Calculated properties

Formula	Space group	Theory	Mean atomic volume [Å^3/atom]	experimental value
Sr₂CuSbO₆	#87	DFT-r2SCAN	12.2	-
NiCoMnF₆	#149	r2SCAN+U	11.6	-
ThHO	#216	DFT-PBE	14.4	-
CsCrBr₃	#15	r2SCAN+U	33.3	CsCrBr3 (P63mc): volume 32.44 Å³/atom (diffraction)
ScCu4Au	P63mc	DFT-r2SCAN	13.7	-
RbDyZnTe₃	#63	DFT-PBE	35.8	-
Mg₃MnO₄	#139	r2SCAN+U	9.8	-
HfNiAs	Pnma	DFT-r2SCAN	14.9	-